Computed values

Ba2Y2Sn2O in I4/mmm; mBJ; calculated E_gap 0.00 eV
CsBiS2 in R3m; HSE; calculated E_gap 1.84 eV; vs observed: CsBiS2 (β, CsSbS2 type, P21/c): band gap = 1.43 eV
K₂InSbI₆ in R3; GGA-PBEsol; calculated E_gap 0.47 eV
Ag₂CeN₂ in P3̄m1, -2.4% biaxial strain parallel to (0001); HSE; calculated E_gap 0.00 eV
Mn₃Pt in Pm3̄m; rMS-RPBEl (remark: not the ground state); calculated E_gap 0.00 eV; vs observed: Mn3Pt (cubic L1_2, Pm-3m): band gap = 0 eV (metallic, no gap)
RbLiWO₄ in P6₃, same cell size and shape as RbLiCrO₄; HSE; calculated E_gap 6.42 eV
SrCaIrRh₃ in R3m, +3% (112̄0) biaxial strain, out-of-plane dimension fixed; GGA-PBEsol; calculated E_gap 0.00 eV
cubic BaNbO₃, +0.5% biaxial strain parallel to (111); GGA-PBEsol; calculated E_gap 0.00 eV
alpha-WCl₆, shear strain of +2.25% between the [11̄00] and [112̄0] directions; r2SCAN+D3(BJ); calculated E_gap 1.88 eV
HfZrCu₂Ga₂ in P6̄m2, [0001] axis strained uniaxially by +0.5%; HSE; calculated E_gap 0.00 eV
Cs2MgZnP2 in P-4m2; HSE; calculated E_gap 1.52 eV
C₄H₃FeO₄P in Cc; r2SCAN+rVV10; calculated E_gap 3.71 eV
Sn₄S₆TeSe in Pm, same cell size and shape as W₄S₆TeSe; HSE06+D3(BJ); calculated E_gap 0.00 eV
Al₄PAsSb₂ in Cm, under uniaxial strain of +3% in the [001] direction, other dimensions fixed; GW (G0W0 from r2SCAN); calculated E_gap 1.58 eV
Pb2AlGaSn2H2 in P3m1; GGA-PBEsol; calculated E_gap 0.00 eV
MgLaPd₄In₂ in R3̄m; LDA (VWN); calculated E_gap 0.00 eV
Ba2TlNbO6 in R-3; GGA-PBEsol; calculated E_gap 2.23 eV
TiNb₃CrN₅ in Imm2; HSE; calculated E_gap 0.00 eV
Ti₃CoPd₂Ge₃ in Amm2; r2SCAN+rVV10; calculated E_gap 0.00 eV
Ti₄MnCu₃ in P4/mmm; r2SCAN+rVV10; calculated E_gap 0.00 eV
FeCo₄In₅ in P4/mmm, [110] axis strained uniaxially by +1.6%; optPBE-vdW; calculated E_gap 0.00 eV
Ni2CoPb in F-43m, on the lattice of Ni2CoSn; AM05; calculated E_gap 0.00 eV
LuV2 in P6/mmm; HSE12s; calculated E_gap 0.00 eV
HfZr2Ag in P4/mmm, +2% biaxial strain in the (110) plane; AM05; calculated E_gap 0.00 eV
LuMn₆Se₈ in Fm3̄m, [111] axis strained uniaxially by +2%; HSE (remark: not the ground state); calculated E_gap 0.00 eV
Ga₂TeSe₂ in P1, +2.4% (001) biaxial strain, out-of-plane dimension fixed; HSE; calculated E_gap 1.95 eV
TlInBiH in P3m1; HSE; calculated E_gap 0.46 eV
Zr₆Co₄AgAu in I4/mmm, [001] axis strained uniaxially by +0.5%; HSE; calculated E_gap 0.00 eV
ordered Hf₀.₂Ti₀.₈C in R3̄m, [112̄0] axis strained uniaxially by +3%; GGA-PBEsol; calculated E_gap 0.00 eV
Pd2Si5GeP4 in P1; SCAN; calculated E_gap 0.15 eV
Nb₂C in P3̄m1, -1% biaxial strain parallel to (112̄0); HSEsol; calculated E_gap 0.00 eV; vs observed: unstrained NbC0.5 (alloy, orthorhombic): band gap = 0 eV (a metal, no gap)
Al₂Te₃ in I4₁md; HSE; calculated E_gap 2.44 eV; vs observed: Al2Te3 (phase not stated): band gap = 2.5 eV